Computed values

PET-MAD-S 1.6 (machine-learned potential) run on RbNb2O5 (Cmmm), -1.5% biaxial strain in the (001) plane finished: atomic volume = 12.5 Å3/atom
DFT-PBE run on PtSe2, 2D sheet finished: a = 3.747 angstrom, mean distance to the closest neighbouring atom = 2.528 angstrom, out-of-plane distance between the outermost atoms = 2.617 angstrom, smallest first-neighbour distance of selenium = 2.528 angstrom, d_max from Se to its first coordination shell = 2.528 angstrom
DFT-PBE run on monoclinic Zr4Nb2CN5 (Pm, monoclinic), ε_biax = +2% in the (100) plane, all other strains zero finished: calculated bandgap energy = 0.00 eV
DFT-PBEsol run on tetragonal ordered Hf0.75Zr0.25O2 (P-4m2, tetragonal), biaxial ε∥ = +1.6%, (100) plane finished: c = 10.47 angstrom, crystallographic density Dx = 9.355 g/cm³, mean distance to the closest neighbouring atom = 2.065 angstrom, smallest first-neighbour distance of zirconium = 2.056 angstrom, d_max from Zr to its first coordination shell = 2.084 angstrom, relative change in the (100) interplanar spacing = -1.224 %
RPBE run on hcp Li (P6_3/mmc, hexagonal) finished: atomic volume = 20.6 Å3/atom [experiment: volume 21.34 Å³/atom (78 K, diffraction)]
DFT-PBEsol run on hexagonal Ti2GaB (P6_3/mmc, hexagonal) finished: crystallographic density Dx = 5.085 g/cm³, mean distance to the closest neighbouring atom = 2.340 angstrom, a = 3.128 angstrom, c = 13.59 angstrom, average distance from the B site to its 6 nearest neighbors = 2.175 angstrom
DFT (r2SCAN) run on Pb2CoV2O8 (P21/m) finished: magnetic moment per atom = 0.00 μB per atom
DFT (LDA) run on InAlN2 (P-6m2) finished: calculated smallest direct gap = 1.445 eV [experiment: Al0.5In0.5N (alloy, wurtzite, P63mc): optical gap 2.56 eV (film, sputtered on sapphire, degenerate n-type 10^20-10^21 cm-3, Burstein-Moss shifted)]
DFT-PBE run on YbReMnSb2 (P3m1), +1.5% uniaxial strain along [0001], other dimensions held (remark: 4f moments left out) finished: electronic density of states near the Fermi level (within about 0.2 eV) = 0.490 states/eV per atom, spin polarization near the Fermi level = 50.49 %, max. atomic spin moment ms = 2.579 μB, E_strain = 1.442 meV per atom, uniaxial stress (tension positive) = 1.461 GPa
DFT-PBEsol run on tetragonal ScBa2NbO6 (P4/mmm, tetragonal), biaxial ε∥ = +4.5%, (001) plane finished: a = 4.283 angstrom, c = 8.077 angstrom, crystallographic density Dx = 5.699 g/cm³, mean distance to the closest neighbouring atom = 2.211 angstrom, smallest first-neighbour distance of niobium = 1.907 angstrom, d_max from Nb to its first coordination shell = 2.142 angstrom
SevenNet-l3i5 (machine-learned potential) run on monoclinic ordered Zn0.5Cd0.5SnO3 (Cm, monoclinic), -2.25% [001] uniaxial strain finished: atomic volume = 13.8 Å3/atom
DFT (LDA) run on Sc3AlN4 (Cmmm) finished: a = 6.116 angstrom, b = 8.717 angstrom, c = 3.070 angstrom, crystallographic density Dx = 4.422 g/cm³, mean distance to the closest neighbouring atom = 2.147 angstrom
WC run on orthorhombic Co2NiAl (Pmmm, orthorhombic) finished: electronic density of states near the Fermi level (within about 0.2 eV) = 1.218 states/eV per atom, Fermi velocity averaged over the Fermi surface = 2.058 10⁵ m/s, spin polarization near the Fermi level = -64.96 %, max. atomic spin moment ms = 1.036 μB
DFT-PBE run on orthorhombic NbTi3Si2Ge2 (Pmmm, orthorhombic), uniaxial [001] strain of +1.5%, laterally clamped finished: electronic density of states near the Fermi level (within about 0.2 eV) = 0.643 states/eV per atom, E_strain = 2.544 meV per atom, uniaxial stress (tension positive) = 3.287 GPa
DFT-PBEsol run on KZnSb (P63mc) finished: heat of formation = -0.27 eV/atom
HSE03 run on 1T-HfSe2 (P-3m1, trigonal), ε_biax = -4.5% in the (0001) plane, all other strains zero (remark: doubtful: the step to a band edge, which was taken from another method's bands, may not hold here) finished: calculated bandgap energy = 0.00 eV [experiment: unstrained HfSe2 (P-3m1): band gap 1.13 eV]
DFT (r2SCAN) run on tetragonal Sr3HfTiO7 (I4mm, tetragonal) finished: calculated smallest direct gap = 2.582 eV
DFT-PBEsol run on trigonal PbGe3 (P3m1, trigonal) finished: crystallographic density Dx = 6.545 g/cm³, mean distance to the closest neighbouring atom = 2.547 angstrom, a = 4.204 angstrom, c = 21.13 angstrom, average distance from the Pb site to its 4 nearest neighbors = 2.678 angstrom
DFT-PBEsol run on hexagonal Zr5CuSn3 (P6_3/mcm, hexagonal) finished: atomic volume = 20.4 Å3/atom
DFT (r2SCAN) run on ZnF2 (Fm-3m), at 2.5 GPa (remark: doubtful: it includes the strain energy of another functional's geometry) finished: enthalpy difference with respect to the rutile structure = 103.1 meV per atom
DFT (LDA) run on cubic Na3AsS4 (I-43m, cubic), in the Na3PS4 lattice finished: incompressibility = 36 GPa
PBEsol+D3(BJ)-ATM run on WMoS2Se2 (P-6m2) finished: atomic volume = 17.7 Å3/atom
DFT-PBE run on trigonal Ag5Pb2O6 (P-31m, trigonal), -3.6% [0001] uniaxial strain finished: atomic volume = 15.8 Å3/atom [experiment: unstrained Ag5Pb2O6 (P-31m): volume 15.13 Å³/atom (diffraction)]
DFT-PBE run on tetragonal TiSiO4 (P4_122, tetragonal) finished: crystallographic density Dx = 1.864 g/cm³, mean distance to the closest neighbouring atom = 1.687 angstrom, a = 7.951 angstrom, c = 7.887 angstrom
GFN1-xTB (tight binding) run on WS3 (P6/mmm), at 2 GPa finished: electronic density of states near the Fermi level (within about 0.4 eV) = 0.296 states/eV per atom
DFT (r2SCAN) run on cubic Te (Pm-3m, cubic) finished: incompressibility = 55 GPa [experiment: Te (P3121): bulk modulus 23.3 GPa (298 K)]
DFT (r2SCAN) run on orthorhombic Ge2Si (Imm2, orthorhombic) finished: harmonic average of the effective mass of holes over crystal directions = 0.129 mₑ
PET-OMAD-S (machine-learned potential) run on chalcopyrite ZnSiAs2 finished: atomic volume = 21.4 Å3/atom
SevenNet-0 (machine-learned potential) run on Rh3Pb2Se2 (R-3m), at 2 GPa finished: atomic volume = 20.0 Å3/atom
DFT-PBE run on fcc Fe (remark: not the ground state) finished: C11 = 337.7 GPa, C12 = 148.7 GPa, C44 = 184.2 GPa [experiment: C11 154 GPa (fcc, 1428 K), C12 122 GPa (fcc, 1428 K), C44 77 GPa (γ (fcc), single crystal, 1428 K, adiabatic, approximate)]
DFT-PBEsol run on orthorhombic FeCuSi2 (Pmn2_1, orthorhombic) finished: heat of formation = -0.25 eV/atom
PBE+D3 run on orthorhombic CdBeSeTe (Pmm2, orthorhombic) finished: calculated smallest direct gap = 1.157 eV